[rev-vdW-DF2] In1 S1 in R-3m (remark: without LO-TO splitting): top optical phonon = 283 cm⁻¹ [expt.: In1 S1 (Pnnm): highest zone-centre phonon = 317.6 cm⁻¹ (single crystal, 300 K, Raman scattering)]
[PBEsol] Ga2AlN2Sb in P3m1 (remark: without LO-TO splitting): top optical phonon = 651 cm⁻¹
[PBEsol] O6 Pb1 Sr1 Te1 in P312, applied [0001]–[11-20] shear of +4.5% (remark: without LO-TO splitting): top optical phonon = 653 cm⁻¹
[SevenNet-0 (machine-learned potential)] Ge2 Ni1 Pd1 Si2 in R-3m (remark: doubtful: it relaxed to a cell whose proportions differ from the given one's by over 8%; without LO-TO splitting): top optical phonon = 268 cm⁻¹
[PBEsol] BaAl2C2 in P-3m1 (remark: without LO-TO splitting): top optical phonon = 541 cm⁻¹
[rVV10] Ba2 Cu1 Zn1 in R3m (remark: without LO-TO splitting): top optical phonon = 137 cm⁻¹
[PBEsol] TiTaSi2 in P2/m (remark: without LO-TO splitting): top optical phonon = 382 cm⁻¹
[PET-MAD-S 1.6 (machine-learned potential)] N1 V2 Zr1 in P4/nmm (remark: without LO-TO splitting): top optical phonon = 547 cm⁻¹
[PBEsol] Ta2 V3 W1 in R-3m (remark: without LO-TO splitting): top optical phonon = 400 cm⁻¹
[PET-OMAD-S (machine-learned potential)] Al1 Cu1 in Pmmm, lattice parameters set to PtAl values (remark: doubtful: this method may have relaxed the cell to another structure than the given one; without LO-TO splitting): top optical phonon = 192 cm⁻¹
[r2SCAN] Mn1 O3 Si1 in R-3 (remark: without LO-TO splitting): top optical phonon = 791 cm⁻¹
[PBEsol] In1 La4 Zn1 in P4/mmm (remark: without LO-TO splitting): top optical phonon = 126 cm⁻¹